First-principles data

Ru4Al3Sn (space group Im-3m)
functional: PBEsol
cell volume per atom: 14 Å³/atom

trigonal Rh3Zn2Sb (rhodium zinc antimonide) (space group P-3m1, #164)
functional: RPA@r²SCAN
formation energy from the elements: -0.5 eV per atom

tetragonal Ru2NiAl3 intermetallic (space group P4/mmm, #123)
functional: r²SCAN
ρ: 7.378 g/cc
average nearest-neighbor distance: 2.542 Å
unit-cell parameter a: 2.975 Å
cell length c: 8.689 Å
average Ru-site bond length (14 nearest neighbors): 2.732 Å

WO2 (space group Fm-3m), at 10 GPa
functional: PBEsol
cell volume per atom: 9 Å³/atom
experiment: WO2 (P21/c) at ambient pressure: volume = 11.09 Å³/atom (diffraction)

monoclinic Ge2S4SbScSe (space group Cm, #8)
functional: PBEsol
remark: doubtful: the cell and its end members may not have kept one structure
mixing enthalpy with respect to Cm ScGe2SbSe5 and Cm ScGe2SbS5: 6.929 meV per atom

rhombohedral Ba3V2O8 (barium vanadium oxide) (space group R-3m, #166), (0001) biaxial strain, ε = -1.5%
functional: PBEsol
lowest q = 0 optical phonon frequency ν_opt (minus sign if imaginary): 39.01 1/cm
average high-frequency dielectric constant: 4.077
static refractive index n(0) averaged over directions: 2.019
birefringence (ne − no): 0.010

tetragonal PtCoSi (platinum cobalt silicide) (space group P4/nmm, #129)
functional: r²SCAN+rVV10
formation energy from the elements: -0.5 eV per atom

tetragonal BaCuAlSi2 (barium copper aluminum silicide) (space group I-4m2, #119)
functional: SG4
formation energy from the elements: -0.4 eV per atom

Ga5Al3As8 (space group Amm2)
functional: HSE06
frequency of the highest optical mode at Γ in the computed cell: 376.6 1/cm

hexagonal La3Rh2In3 intermetallic (space group P-62m, #189), at the lattice parameters of Sc3Rh2In3
functional: TM
near-Fermi-level density of states (DOS, window half-width ≈ 0.2 eV): 0.720 states/eV per atom

orthorhombic Sc5Al3N8 (scandium aluminum nitride) (space group Pmmm, #47)
functional: PET-OMAD-S (machine-learned potential)
remark: without LO-TO splitting
highest-frequency Γ mode without LO–TO splitting: 743 1/cm

monoclinic InO7Si2Y (space group C2, #5)
functional: r²SCAN
vL (polycrystal): 7.274 km s⁻¹
shear sound speed (polycrystalline): 3.755 km s⁻¹
elastic Debye temperature θD: 539.6 K